Computed values

| Compound | Space group | System | experiment | Functional | V/N [A^3/atom] |
|---|---|---|---|---|---|
| Ta5S8 | C2/m | - | - | r2SCAN+D3(BJ) | 18 |
| NiAlGe | No. 216 | - | - | GGA-PBEsol | 15 |
| CsRbK₂Ca₄Sb₄ | No. 107 | - | - | SevenNet-l3i5 (machine-learned potential) | 41 |
| KBa₂O₆Br | No. 148 | - | - | GAM | 16 |
| NiRuGe₂ | No. 11 | - | - | HSE | 14 |
| C6H18N8O6S2 | P-1 | -2.4% biaxial strain in the (001) plane | unstrained C6H18N8O6S2 (P-1): volume 9.19 Å³/atom (100 K, diffraction) | rVV10 | 9 |
| Ni₂CuSn | No. 40 | under 4 GPa pressure | Ni2CuSn (Fm-3m) at ambient pressure: volume 13.05 Å³/atom (diffraction) | PET-OMAD-S (machine-learned potential) | 13 |
| Zr₂Sn | No. 140 | - | - | GGA-PBEsol | 22 |
| MnFe14Co | Cmmm | - | - | GGA-PBEsol | 11 |
| AgTlMnTe₂ | No. 22 | under 1.5 GPa pressure | - | r²SCAN | 28 |
| Sb2InSn | P4/mmm | -2% biaxial strain in the (001) plane | - | HISS | 27 |
| AgHgInTe₃ | No. 8 | ordered Cm structure with 57% unlike-atom pairs | - | r²SCAN | 35 |